First-principles data

GaB$_{4}$N$_{5}$ (R3m)
functional: r²SCAN
directional harmonic mean hole mass ⟨1/m$_{h}$*⟩⁻¹: 0.883 m_0

GaSe, sheet
functional: GGA-PBEsol
ionisation energy: 5.88 eV

NbWAl$_{10}$ (R-3)
functional: rSCAN
DOS near E$_{F}$ (about ±0.4 eV): 0.195 states/eV per atom

Ga$_{4}$PN$_{3}$ (P-43m)
functional: mBJ
calculated energy gap: 0.71 eV

Cd2ZnS2Se (I-4m2), +0.5% biaxial strain in the (001) plane
functional: Stillinger-Weber (force field)
lowest optical phonon frequency at Γ (imaginary shown as negative): 85.98 1/cm

half-Heusler YNiBi, -1.5% biaxial strain in the (001) plane
functional: revPBE
mean atomic volume: 22.4 A^3/atom

TlI (F-43m)
functional: GGA-PBEsol
mean atomic volume: 57.7 A^3/atom
lab value: TlI (Pm-3m): volume 36.99 Å³/atom (diffraction)

Si$_{2}$CGe (Pmn2$_{1}$)
functional: PW91
calculated energy gap: 0.00 eV

ScB$_{2}$N$_{3}$ (Fmm2), on the lattice of AlB2N3
functional: LAK
effective mass of electrons: 0.69 m_0

ordered GaP$_{0.5}$As$_{0.5}$ (Cm)
functional: r²SCAN
remark: doubtful: it includes the strain energy of another functional's geometry
formation energy from the elements: -0.48 eV/atom

Zr$_{2}$Nb$_{3}$C$_{2}$N$_{3}$ (I4mm)
functional: DFT-LDA
DOS near E$_{F}$ (about ±0.2 eV): 0.375 states/eV per atom

h-TiAl$_{2}$, +2.25% uniaxial strain along [001]
functional: GGA-PBE
DOS near E$_{F}$ (about ±0.2 eV): 0.437 states/eV per atom
elastic strain energy: 3.754 meV per atom
σ$_{uniaxial}$ (tensile > 0): 3.366 GPa